Calculated properties

With DFT-PBE, we obtain for MnFeAs [No. 189] (under biaxial strain of -1.5% in the (10-10) plane) a lattice constant c of 3.292 angstrom, a density ρ of 7.965 g/cm^3, a mean nearest-neighbor separation of 2.411 angstrom, a shortest center-to-vertex distance in the As coordination polyhedron of 2.333 angstrom, a longest As–neighbour distance in the first coordination sphere of 2.571 angstrom and an out-of-plane strain ε_⊥ for the (10-10) orientation of 1.448 %. In the lab, unstrained MnFeAs (P-62m) shows a = 6.263, c = 3.544 Å (diffraction).
Calculations on Cu2PbP2Cl2 [No. 42] with DFT-PBE (remark: doubtful) yield a lattice constant c of 12.84 angstrom.
Calculations on Hf2Nb3C2N3 [R3m] (at 6 GPa) with DFT (r2SCAN) (remark: doubtful: two programs disagree under PBEsol) yield a lattice constant c of 38.51 angstrom.
Calculations on CdZnSi2O6 [No. 146] (+1.5% [1-100] uniaxial strain) with DFT-PBEsol yield a lattice constant c of 14.45 angstrom, a density ρ of 5.576 g/cm^3, a mean nearest-neighbor separation of 1.841 angstrom, a shortest center-to-vertex distance in the Zn coordination polyhedron of 1.956 angstrom, a longest Zn–neighbour distance in the first coordination sphere of 1.968 angstrom and a ⟨ε_⊥⟩ of -0.445 %.
With DFT-PBEsol, we obtain for ErPt5 [No. 191] (-0.8% [11-20] uniaxial strain) a lattice constant c of 4.398 angstrom, a density ρ of 17.91 g/cm^3, a mean nearest-neighbor separation of 2.712 angstrom, a shortest center-to-vertex distance in the Er coordination polyhedron of 3.035 angstrom, a longest Er–neighbour distance in the first coordination sphere of 3.439 angstrom and a ⟨ε_⊥⟩ of 0.229 %.
Calculations on BaSrTa2O6 [P4/mmm] (-1.6% uniaxial strain along [100]) with DFT-PBEsol yield a lattice constant c of 8.133 angstrom, a density ρ of 8.591 g/cm^3, a mean nearest-neighbor separation of 2.177 angstrom, a shortest center-to-vertex distance in the Ta coordination polyhedron of 1.994 angstrom, a longest Ta–neighbour distance in the first coordination sphere of 2.060 angstrom and a ⟨ε_⊥⟩ of 0.386 %.
Calculations on Nb4VC2N3 [P-6m2] (-1.5% uniaxial strain along [11-20]) with DFT-PBEsol yield a lattice constant c of 14.03 angstrom, a density ρ of 7.819 g/cm^3, a mean nearest-neighbor separation of 2.171 angstrom, a shortest center-to-vertex distance in the C coordination polyhedron of 2.123 angstrom, a longest C–neighbour distance in the first coordination sphere of 2.202 angstrom and a ⟨ε_⊥⟩ of 0.360 %.
Calculations on famatinite-type Ga3AlAs4 (under biaxial strain of +1% in the (100) plane) with DFT (r2SCAN) yield a lattice constant c of 11.45 angstrom, a density ρ of 4.829 g/cm^3, a mean nearest-neighbor separation of 2.463 angstrom, a shortest center-to-vertex distance in the As coordination polyhedron of 2.462 angstrom, a longest As–neighbour distance in the first coordination sphere of 2.465 angstrom and an out-of-plane strain ε_⊥ for the (100) orientation of -0.892 %.
Calculations on RbAgCuBr4 [No. 131] (under biaxial strain of -2% in the (100) plane) with DFT-PBEsol yield a lattice constant c of 9.260 angstrom, a density ρ of 4.093 g/cm^3, a mean nearest-neighbor separation of 2.585 angstrom, a shortest center-to-vertex distance in the Br coordination polyhedron of 2.413 angstrom, a longest Br–neighbour distance in the first coordination sphere of 2.615 angstrom and an out-of-plane strain ε_⊥ for the (100) orientation of 1.500 %.
With DFT-PBE, we obtain for RbLaIrO4 [I4mm] (-1% biaxial strain in the (100) plane) a lattice constant c of 12.70 angstrom, a density ρ of 7.888 g/cm^3, a mean nearest-neighbor separation of 2.138 angstrom, a shortest center-to-vertex distance in the Rb coordination polyhedron of 2.547 angstrom, a longest Rb–neighbour distance in the first coordination sphere of 2.901 angstrom and an out-of-plane strain ε_⊥ for the (100) orientation of 1.496 %.
With DFT-PBEsol, we obtain for MgZn3O4 [No. 156] (under biaxial strain of -0.5% in the (10-10) plane) a lattice constant c of 20.64 angstrom, a density ρ of 5.000 g/cm^3, a mean nearest-neighbor separation of 1.970 angstrom, a shortest center-to-vertex distance in the O coordination polyhedron of 1.957 angstrom, a longest O–neighbour distance in the first coordination sphere of 1.985 angstrom and an out-of-plane strain ε_⊥ for the (10-10) orientation of 0.549 %.
Calculations on ilmenite-type zinc metastannate [No. 148] (under biaxial strain of -0.5% in the (10-10) plane) with DFT-PBEsol yield a lattice constant c of 13.97 angstrom, a density ρ of 6.767 g/cm^3, a mean nearest-neighbor separation of 2.028 angstrom, a shortest center-to-vertex distance in the O coordination polyhedron of 2.019 angstrom, a longest O–neighbour distance in the first coordination sphere of 2.304 angstrom and an out-of-plane strain ε_⊥ for the (10-10) orientation of 0.474 %. Experimentally, unstrained ZnSnO3 (R-3) has a = 5.284, c = 14.091 Å (powder, X-ray diffraction).
With DFT-PBEsol, we obtain for Ga2AlP3 [I-4m2] (+0.5% uniaxial strain along [100]) a lattice constant c of 16.29 angstrom, a density ρ of 3.541 g/cm^3, a mean nearest-neighbor separation of 2.360 angstrom, a shortest center-to-vertex distance in the P coordination polyhedron of 2.357 angstrom, a longest P–neighbour distance in the first coordination sphere of 2.366 angstrom and a ⟨ε_⊥⟩ of -0.121 %.
With DFT-PBE, we obtain for Ta3Ru5B2 [No. 127] (remark: doubtful: the k-mesh, or the interpolation on it, may be too coarse) a lattice constant c of 3.007 angstrom, a density ρ of 13.23 g/cm^3, a mean nearest-neighbor separation of 2.337 angstrom, a shortest center-to-vertex distance in the B coordination polyhedron of 2.185 angstrom and a longest B–neighbour distance in the first coordination sphere of 2.210 angstrom.
Calculations on Pt2Ag2AlAs [No. 99] (under biaxial strain of +1% in the (100) plane) with DFT-PBEsol yield a lattice constant c of 6.439 angstrom, a density ρ of 11.57 g/cm^3, a mean nearest-neighbor separation of 2.554 angstrom, a shortest center-to-vertex distance in the Pt coordination polyhedron of 2.524 angstrom, a longest Pt–neighbour distance in the first coordination sphere of 3.085 angstrom and an out-of-plane strain ε_⊥ for the (100) orientation of -1.498 %.
Calculations on Al3AsSb2 [No. 156] (under biaxial strain of -2% in the (10-10) plane) with DFT-PBEsol yield a lattice constant c of 10.21 angstrom, a density ρ of 4.180 g/cm^3, a mean nearest-neighbor separation of 2.539 angstrom, a shortest center-to-vertex distance in the Sb coordination polyhedron of 2.608 angstrom, a longest Sb–neighbour distance in the first coordination sphere of 2.632 angstrom and an out-of-plane strain ε_⊥ for the (10-10) orientation of 1.464 %.